Benchmark for cuprite-type Ag2O

Highest zone-center phonon (calculated without LO-TO splitting). Calculations give 568.1 cm⁻¹ with WC, 549.1 cm⁻¹ with DFT (r2SCAN), 599 cm⁻¹ with DFT (LDA) and 474.4 cm⁻¹ with SevenNet-l3i5 (machine-learned potential). Measurements give 540 cm⁻¹ (powder, 300 K, far-infrared absorption).